- hexagonal VSe2 [P63/mmc], lattice parameters set to VS2 values: rVV10 (remark: without LO-TO splitting) top zone-centre optical mode 360 cm^-1
- orthorhombic Al2SiO5 [Cmcm]: DD-PBE0 calculated band gap 9.34 eV; vs measured: Al2SiO5 (Pnma): band gap = 9.1 eV (single crystal, XPS valence edge plus core-level electron energy loss onset)